With PBEsol, we obtain for Cd2GeSiN4 [I-42m] an atomic volume of 12 Å3/atom.

With vdW-DF2, we obtain for Ga4BP4Sb [R3m] an average DOS within approximately ±0.2 eV of the Fermi level of 0.077 states/eV per atom.

Calculations on the Zn-Ga compound ZnGa3 [P4/mmm] (uniaxial [110] strain of +1.5%, laterally clamped) with r²SCAN (remark: doubtful) yield an E_strain of 1.214 meV/atom.

Calculations on FeAgO4 [I-4] (+0.8% biaxial strain in the (100) plane) with LDA yield a calculated VBM–CBM gap of 0.0 eV.

Calculations on ordered Cs2CaCl2I0.5Br1.5 [Amm2] (ε_[010] = -1%, uniaxial) with PBEsol yield an atomic volume of 37 Å3/atom.

Calculations on As1 Hg1 Sb1 [P3m1] with LDA yield an average DOS within approximately ±0.2 eV of the Fermi level of 0.296 states/eV per atom.

Calculations on La4AgSe7 (lanthanum silver selenide) [C2/m] with SevenNet-0 (machine-learned potential) yield a lowest Γ-point phonon frequency excluding acoustic modes (imaginary reported as negative) of 12.65 cm-1.

With PBEsol, we obtain for La4 P1 S1 Te2 [P2/m] a bulk modulus B_0 of 71 GPa.

Calculations on barium lithium orthosilicate [I-42m] (-2% (100) biaxial strain) with GW (G0W0 from HSE06) yield a calculated VBM–CBM gap of 7.5 eV.

Calculations on LaCe2Sn3Bi6 [C2/m] (+3% uniaxial strain along [010]) with r²SCAN yield an average DOS within approximately ±0.4 eV of the Fermi level of 1.389 states/eV per atom, an E_strain of 3.451 meV/atom and a uniaxial stress (tension positive) of 1.116 GPa.

With HISS, we obtain for a free-standing 2D crystal of yttrium triiodide (lattice parameters set to NpI3 values) an E_vac − E_VBM of 6.7 eV.

With CHGNet 0.3.0 (machine-learned potential), we obtain for the Ni-Pt-Au-Ag compound NiPtAu2Ag4 [Pm] (-3% (001) biaxial strain) an atomic volume of 16 Å3/atom.

Calculations on lithium hydride [Fm-3m] with GW (G0W0 from PBE) yield a calculated direct band gap of 4.812 eV.

Calculations on Al1 Ga1 Ni1 Sc4 Zn1 [R3m] with r²SCAN yield an atomic volume of 18 Å3/atom.

In experiments on S (C2/c), a = 12.533, b = 10.275 Å (single crystal, 163 K, single-crystal X-ray diffraction, on the paper's own axes) and the density is 2.103 g/cm³ (S10, 163 K). Calculations on elemental sulfur [C2/c] with HSE06+D3 yield a lattice parameter a of 5.585 Å, a unit cell dimension b of 8.135 Å, a lattice parameter c of 5.390 Å, a density ρ of 1.968 g/cm^3, a mean NN distance of 1.970 Å and a lattice parameter β (conventional cell) of 117.9 degrees.

With SevenNet-l3i5 (machine-learned potential), we obtain for Sr2Au3AlGe4 (strontium gold aluminum germanide) [P-4m2] an enthalpy of formation of -0.5 eV per atom.